Calculated properties

DFT-HSE06 predicts that Ag3Pt5 (Amm2) has a calculated band gap of 0.00 eV.
PBE0-1/3 predicts that orthorhombic calcium platinum oxide (Ca2PtO4) (Cmmm) has a calculated band gap of 4.77 eV.
PBEsol+SOC gives fcc ErH2 (+2% biaxial strain in the (110) plane, other dimensions held) a calculated band gap of 0.00 eV.
DFT-PBEsol predicts that tetragonal Ru2Al3 intermetallic (I4/mmm) (+2% uniaxial strain along [100]) has a calculated band gap of 0.00 eV.
DFT-HSE06 predicts that tetragonal TiMo4Al3 intermetallic (I4/mmm) has a calculated band gap of 0.00 eV.
DFT-HSE06 predicts that monoclinic Ga3AlS2Se4 (Cm) has a calculated band gap of 2.81 eV.
As measured, GaAl3N4 (alloy, P63mc) has a band gap of 5.2 eV (film, doped, 295 K, photoluminescence). DFT-HSE06 gives orthorhombic gallium aluminum nitride (GaAl3N4) (Amm2) (-1% biaxial strain in the (001) plane) a calculated band gap of 4.35 eV.
In the lab, unstrained RuSi (P213) shows a band gap of 0.31 eV (activated resistivity). TPSSh gives FeSi-type RuSi (P2_13) (-1% uniaxial strain along [110]) a calculated band gap of 0.58 eV.
PBE0 gives cubic lithium arsenide (Li3As) (Fm-3m) a calculated band gap of 2.59 eV.
In experiments on Cu2GaAlTe4 (alloy, I-42d), the band gap is 1.42 eV (nanostructure). DFT-HSE06 predicts that tetragonal copper gallium aluminum telluride (Cu2GaAlTe4) (I-4) has a calculated band gap of 1.57 eV.
DFT (LDA) predicts that rhombohedral CdPb3STe3 (R3m) has a calculated band gap of 0.27 eV.
DFT-r2SCAN gives ZnCuIr4Sn4 (C2/m) a calculated band gap of 0.00 eV.